DFT results

crystal, symmetry, case, observed, functional, result
triclinic Mg₃Pb₂S₄Se₂Zn, P1, -, -, TPSSh, computed minimum vertical band gap 2.702 eV
monoclinic tetrafluorobenzene, P2₁/c, -, -, HSE06+D3(BJ), computed minimum vertical band gap 5.315 eV
orthorhombic HfO₃Zn, Amm2, -, -, evGW@r2SCAN, computed minimum vertical band gap 5.519 eV
orthorhombic F₅GaSr, Immm, -, -, HSE06, computed minimum vertical band gap 8.275 eV
hexagonal Ba₂I₆Sr, P-62m, -0.8% [11-20] uniaxial strain, -, PBEsol, computed minimum vertical band gap 2.660 eV
rhombohedral CCl₆Ga₄O, R3m, at 1 GPa, -, DD-RSH-CAM, computed minimum vertical band gap 4.749 eV
tetragonal HgMgP₄Sn₂, I-4, -, -, MS-PBEl, computed minimum vertical band gap 0.791 eV
Al5InSb2As4, P3m1, -, -, revTPSS, computed minimum vertical band gap 0.716 eV
orthorhombic Hg₂MgTe₄Zn, Pmm2, -2% [001] uniaxial strain, -, HSE06, computed minimum vertical band gap 1.161 eV; reciprocal of the direction-averaged inverse hole effective mass 0.200 m₀; energy difference ΔE with respect to the unstrained lattice 1.076 meV per atom; applied uniaxial stress (σ > 0 for tension) -0.541 GPa
InYAl2N4, P3m1, -, -, PBEsol, computed minimum vertical band gap 1.310 eV
orthorhombic thallium gallium telluride, Ama2, fixed CsGaTe₂ cell, unstrained TlGaTe2 (I4/mcm): hole mass 0.73 m_e (Hall effect analysis), HSE06, computed minimum vertical band gap 1.521 eV; reciprocal of the direction-averaged inverse hole effective mass 0.757 m₀
ideal beta-cristobalite silicon dioxide, -, +4.5% [111] uniaxial strain, "unstrained SiO2 (P42/mnm): optical gap 8.75 eV (single crystal, 290 K, optical absorption threshold)", LDA, computed minimum vertical band gap 5.005 eV
wurtzite zinc telluride, P6₃mc, -1.5% biaxial strain parallel to (11-20), "ZnTe (P63mc): band gap 2.3 eV (nanostructure, micro-photoluminescence of single nanowires at room temperature); unstrained ZnTe (phase not stated): hole mass 0.6 m_e (300 K, zincblende and wurtzite not distinguished)", HSE06, computed minimum vertical band gap 2.250 eV; reciprocal of the direction-averaged inverse hole effective mass 0.317 m₀; energy difference ΔE with respect to the unstrained lattice 3.733 meV per atom; average of the two in-plane principal stresses (tension taken as positive) -1.387 GPa
rhombohedral Mg₂O₆SbSc, R3, -, -, DD-PBE0, computed minimum vertical band gap 6.482 eV
Sn3HfS3Se5, P3m1, +1% biaxial strain in the (0001) plane, -, HSE06, computed minimum vertical band gap 1.730 eV; median energy of optical transitions 5.262 eV
BiOI, -, "sheet, +1.5% biaxial strain in its plane", -, PBEsol, computed minimum vertical band gap 1.804 eV